At the r2SCAN+rVV10 level, Cr2Ge3O12 in P21/c shows a bulk modulus B0 of 110 GPa.
At the r2SCAN meta-GGA level, orthorhombic Cd1 In2 S8 Zr2 in Imm2 shows a bulk modulus B0 of 53 GPa.
At the r2SCAN meta-GGA level, monoclinic Au4 Cu1 In20 Li1 Na1 Rh5 in Cm shows a bulk modulus B0 of 84 GPa.
At the r2SCAN meta-GGA level, tetragonal Cd2 Ni1 Ti4 in I4/mmm shows a bulk modulus B0 of 106 GPa.
According to r2SCAN+rVV10, monoclinic Ac3 Ge1 K1 Te3 in P2₁/m has a bulk modulus B0 of 40 GPa.
According to r2SCAN+rVV10, half-Heusler TaIrSn has a bulk modulus B0 of 203 GPa.
At the r2SCAN+rVV10 level, In9Sn7PTe15 in R-3m shows a bulk modulus B0 of 48 GPa.
At the DFT (PBEsol) level, α-Bi2O3 in P21/c shows a bulk modulus B0 of 65 GPa. Measurements on it find a bulk modulus of 85.4 GPa (alpha, monoclinic, powder, 300 K, high-pressure synchrotron XRD).
At the r2SCAN meta-GGA level, rhombohedral Bi1 Cu7 O14 Sc6 in R3̄ shows a bulk modulus B0 of 143 GPa.
According to r2SCAN meta-GGA, β-Nb2N in P-31m has a bulk modulus B0 of 271 GPa.
At the r2SCAN+rVV10 level, tetragonal As2 Cs1 Sc2 in I4/mmm shows a bulk modulus B0 of 25 GPa.
At the r2SCAN meta-GGA level, monoclinic Al1 Gd1 Mg11 O36 Si11 in Pm shows a bulk modulus B0 of 218 GPa.
According to r2SCAN meta-GGA, HgNbO3 in Pm-3m has a bulk modulus B0 of 206 GPa.
At the r2SCAN meta-GGA level, trigonal Co1 Tc2 Ti1 V2 in P3̄m1 shows a bulk modulus B0 of 228 GPa.
At the r2SCAN meta-GGA level, TcAlGe in Cmcm shows a bulk modulus B0 of 185 GPa.
According to r2SCAN meta-GGA, triclinic Mg15 O48 Pt1 Ti16 in P1 has a bulk modulus B0 of 172 GPa.